Calculated properties

crystal  space group  system  theory  remark  result  measured
CdZn3O4  Cm  (010) surface, 8.3 Å film  GGA-PBE  -  ionization potential (IP) 5.92 eV  -
BaCd2P2  P-3m1  (10-11) surface, 6.9 Å film  PBE+D4  doubtful: it includes the strain energy of another functional's geometry  specific surface energy 0.51 J m⁻²  -
ordered TaSe1.25S0.75  -  atomically thin sheet  GGA-PBEsol  -  formation energy from the elements -0.93 eV atom⁻¹  -
NiSi2  -  (111) film, about 9 Å thick  GGA-PBEsol  -  work function Φ 4.54 eV  -
Cs2PbCdBr6  P4/mmm  -  GGA-PBE  doubtful: it includes the strain energy of another functional's geometry  formation energy from the elements -1.36 eV atom⁻¹  -
SiC7  P-43m  -  MEAM (force field)  -  highest Γ-point phonon frequency of the simulation cell 1151 cm⁻¹; mixing energy relative to Si and C in the Fd-3m structure -4.256 meV atom⁻¹  -
PtPb4  Ccce  -  optB88-vdW  -  volume 30.2 Å3/atom  PtPb4 (P4/nbm): volume 26.55 Å³/atom (diffraction)
CuAu-type In0.5Ga0.5As  -  Ga-site Ge, 25% Ge doping, +1.5% biaxial strain in the (001) plane  r²SCAN  -  calculated highest occupied to lowest unoccupied eigenvalue gap 0.000 eV  -